Computed values

We ran PBEsol on NbTaTi2O8 [Pm, no. 6] (+2.4% biaxial strain in the (100) plane) and found that its longest O–neighbour distance in the first coordination sphere is 2.123 angstrom and its strain perpendicular to the (100) plane is -3.156 %.
We ran LDA on TaAgO3 [R-3c, no. 167] (-1.5% uniaxial strain along [0001]) and found that its conduction-band effective mass is 0.43 m₀.
When MoNbN2I2 [P-6m2, no. 187] is calculated with LDA, the DOS near E_F (about ±0.2 eV) is 0.702 states/eV per atom.
When Au4LaRbO8 [I-4, no. 82] (-3.6% biaxial strain in the (001) plane, other dimensions held) is calculated with PBEsol (remark: doubtful: the k-points may have missed a band edge, or a crossing of bands), the conduction-band effective mass is 1.14 m₀.
We ran r2SCAN on YSn2 [Fd-3m] (remark: doubtful: the cell is unstable against strain in DFT) and found that its C11 is 20.58 GPa, its C12 is 75.51 GPa and its C44 is -7.04 GPa.
We ran PBEsol on NbBiBa2O6 [P4/mmm, no. 123] (remark: doubtful: it includes the strain energy of another functional's geometry) and found that its E_f is -2.43 eV per atom.
When LaLiCs2Cl6 [P4/mmm, no. 123] (-3% biaxial strain in the (001) plane) is calculated with r2SCAN0, the calculated VBM–CBM gap is 5.94 eV.
When AlIn3Sc2N6 [Fmmm, no. 69] (Fmmm order with 50% unlike pairs) is calculated with r2SCAN, the energy relative to the ordered Pmmm structure is -6.852 meV per atom.
Experiment gives GaP (F-43m) a density of 4.1297 g/cm³ (single crystal, 300 K). Experiment gives GaP (P63mc) a = 3.839, c = 6.34 Å (nanostructure, powder X-ray diffraction). We ran PBEsol on wurtzite GaP and found that its lattice parameter a is 3.833 angstrom, its c lattice constant is 6.319 angstrom, its mass density is 4.160 g/cm^3 and its mean nearest-neighbor separation is 2.352 angstrom.
Measurements on unstrained CsI (CsCl type, Pm-3m) find an electron mass of 0.42 m_e (band mass, not polaron mass). When CsI [Fm-3m, no. 225] (-3% biaxial strain in the (001) plane) is calculated with PBE+D3(BJ)+SOC, the conduction-band effective mass is 0.32 m₀.
When ZrSiO4 [P2_1/c, no. 14] is calculated with r2SCAN, the conduction-band effective mass is 1.03 m₀.
We ran PBE0@PBE on Ga4In4S3Se5 [P3m1, no. 156] and found that its calculated VBM–CBM gap is 1.91 eV.
We ran PBEsol on NiPdGeSi [Pm, no. 6] and found that its E_f is -0.50 eV per atom.
When CoPt2Ni [Cm] (-1% uniaxial strain along [100]) is calculated with PBE, the DOS near E_F (about ±0.2 eV) is 1.163 states/eV per atom, the mean Fermi speed is 2.862 10⁵ m/s, the spin polarization near the Fermi level is -55.68 % and the maximum local spin moment is 1.863 Bohr magnetons.
We ran PET-MAD-S 1.6 (machine-learned potential) on Mo2W5 [I4/mmm, no. 139] and found that its average volume per atom is 15.9 Å3/atom.
As measured, ZnTe (P63mc) has a band gap of 2.3 eV (nanostructure, micro-photoluminescence of single nanowires at room temperature). We ran HSE06 on wurtzite ZnTe (+2.4% biaxial strain in the (0001) plane) and found that its calculated VBM–CBM gap is 1.62 eV.
When SnZr2Sr3O9 [P4/mmm, no. 123] (at 3 GPa) is calculated with r2SCAN, the calculated VBM–CBM gap is 3.89 eV.
We ran PET-OMat-S (machine-learned potential) on AlTaZrC [P-3m1, no. 164] and found that its average volume per atom is 15.9 Å3/atom.
When CuCoV2Sc2 [P4/mmm, no. 123] is calculated with BLYP, the calculated VBM–CBM gap is 0.00 eV.
Experiment gives ZnS (zinc blende, F-43m) a formation enthalpy of -203 kJ/mol (298 K). When ZnS [P63/mmc] is calculated with PBE+D3(BJ) (remark: doubtful: it includes the strain energy of another functional's geometry), the E_f is -0.61 eV per atom.
We ran HSE06@PBE on Mo4Se3Te5 [Pm] and found that its calculated direct gap E_g,dir is 1.302 eV.
When α-Ti (+2.4% biaxial strain in the (0001) plane, other dimensions held) is calculated with LDA, the lowest zone-center optical phonon frequency (negative if imaginary) is 121.8 1/cm.
When Si2GeO6 [C222, no. 21] (+2% biaxial strain in the (100) plane) is calculated with HSE06@PBE, the calculated direct gap E_g,dir is 6.367 eV.
We ran HSE06@PBE on W2Se3Te [P3m1, no. 156] and found that its calculated direct gap E_g,dir is 1.694 eV.
We ran HSE06 on Sr2TiSnO6 [I4/m] and found that its calculated VBM–CBM gap is 4.39 eV.
We ran LAK on Al3B5N8 [C2] and found that its calculated VBM–CBM gap is 3.77 eV.
We ran SevenNet-0+D3(BJ) (machine-learned potential) on MgInAlO4 [Imma] and found that its lowest zone-center optical phonon frequency (negative if imaginary) is 94.83 1/cm.
We ran WC on lacunar spinel AlMo4S8 [F-43m, no. 216] (remark: doubtful: the smearing may have much effect on the result) and found that its magnetic moment is 0.06 μB per atom.
When SnTi2Li4SiO10 [P-4m2, no. 115] is calculated with WC, the directional harmonic mean hole mass ⟨1/m_h*⟩⁻¹ is 1.589 m₀.
When Pt6GeTa [P4/mmm] (at 1.5 GPa) is calculated with PBEsol, the lattice parameter a is 3.927 angstrom, the c lattice constant is 7.883 angstrom, the mass density is 19.45 g/cm^3, the mean nearest-neighbor separation is 2.758 angstrom and the avg. NN distance at the Ta site (12 neighbors) is 2.760 angstrom.
We ran PBE on NiCoSi2 [Pmn2_1, no. 31] (+2% biaxial strain in the (100) plane) and found that its DOS near E_F (about ±0.2 eV) is 0.385 states/eV per atom, its E(ε) − E(0) is 3.627 meV per atom and its mean in-plane stress σ_∥ (positive = tensile) is 2.607 GPa.
When a sheet of Al2SeS (+1% biaxial strain in its plane) is calculated with HSE06@PBE (remark: doubtful), the E_vac − E_VBM is 6.54 eV.